Calculated properties

Crystal	Space group	experimental value	Functional	Mean atomic volume [Å³ per atom]
Se1 Sn1	Pmn21, No. 31	Se1 Sn1 (Fm-3m): volume 27.27 Å³/atom (diffraction)	r²SCAN	29.1
Sc2HfSe4	P2/m	-	r2SCAN+rVV10	22.0